LaZn13 (Fm-3c): theory against experiment

Formation energy. Calculations give -0.248 eV/atom with r²SCAN and -0.25 eV/atom with r2SCAN+rVV10. Experiment gives -277 kJ/mol, or -0.205 eV per atom (formation enthalpy, give or take 0.023, at 298 K, by solution calorimetry in tin) and -277.2 kJ/mol, or -0.2052 eV/atom (formation enthalpy, powder, 298 K, solution calorimetry in liquid tin).